Simulation summary

compound & symmetry & experiment & functional & volume [Å³/atom] \\
\hline
WSeS & P$\bar{6}$m2 & - & rev-vdW-DF2 & 19.3 \\
CsAu$_{3}$Ge & P4mm & - & DFT (r2SCAN) & 25.2 \\
Ru2Se3S & R-3 & - & r2SCAN+rVV10 & 16.9 \\
Mg$_{2}$NiH$_{4}$ & P$\bar{4}$2$_{1}$c & Mg2NiH4 (C2/m): volume 9.81 Å³/atom (diffraction) & DFT (r2SCAN) & 9.9 \\
Li2PdPt & R-3m & - & optB86b-vdW & 13.7 \\
TiRuSi & Pnma & TiRuSi (Ima2): volume 14.16 Å³/atom (diffraction) & r2SCAN+rVV10 & 14.3 \\
LuCuSb$_{2}$ & P4/nmm & - & DFT (r2SCAN) & 22.0 \\
CaPt$_{2}$ & P6$_{3}$/mmc & - & DFT (r2SCAN) & 18.7 \\
La$_{3}$InI$_{3}$ & Pm$\bar{3}$m & - & r2SCAN+rVV10 & 38.5 \\
BaIr$_{2}$P$_{2}$ & P3$_{1}$21 & BaIr2P2 (I4/mmm): volume 19.58 Å³/atom (diffraction) & DFT (r2SCAN) & 19.6 \\
BiRhSe & P2$_{1}$3 & - & r2SCAN+rVV10 & 21.0 \\
Ag$_{2}$MnCl$_{4}$ & Cmmm & - & r2SCAN+U+rVV10 & 23.1 \\
YbPdIn$_{2}$ & Cmcm & - & DFT (r2SCAN) & 22.3 \\
SrNi$_{2}$Sb$_{2}$ & I4/mmm & - & DFT (r2SCAN) & 21.3 \\
BaZnH & P4/nmm & - & r2SCAN+rVV10 & 25.3 \\
BaPdH$_{2}$ & P4/mmm & - & DFT (PBEsol) & 15.1 \\
YInS$_{3}$ & R$\bar{3}$ & - & r2SCAN+rVV10 & 23.6 \\
ZrMo$_{3}$Tc$_{4}$ & Im$\bar{3}$m & - & DFT (PBEsol) & 15.3 \\
cubic NaWO$_{3}$ & - & volume 11.50 Å³/atom (diffraction) & DFT (PBEsol) & 11.6 \\
ThCl4 & I41/a & ThCl4 (I41/amd): volume 26.88 Å³/atom (diffraction) & r2SCAN+D4 & 26.8 \\
NaLiI2 & Pmn21 & - & DFT (r2SCAN) & 36.8 \\
Zr$_{3}$TaCN$_{3}$ & P4/mmm & - & DFT (r2SCAN) & 11.8 \\
PrPdSb & P6$_{3}$mc & - & DFT (r2SCAN) & 24.7 \\
WN2H & P3m1 & - & DFT (r2SCAN) & 10.0 \\
BaTe2O5 & P21/c & - & DFT (r2SCAN) & 17.9 \\
Mg$_{5}$TlGa$_{2}$ & I4/mcm & - & DFT (r2SCAN) & 21.3 \\
Cs$_{2}$LiPS$_{4}$ & Fddd & - & DFT (r2SCAN) & 31.1 \\
SrAgBi & P6$_{3}$/mmc & volume 29.10 Å³/atom (diffraction) & DFT (r2SCAN) & 30.3 \\
PaBC & Cmcm & - & DFT (r2SCAN) & 12.8 \\
HfAs & Fm$\bar{3}$m & - & DFT (r2SCAN) & 19.7 \\
CuPaCl$_{6}$ & R$\bar{3}$ & - & DFT (r2SCAN) & 25.9 \\
Li$_{2}$SrMgSb$_{2}$ & P3m1 & - & DFT (r2SCAN) & 25.3 \\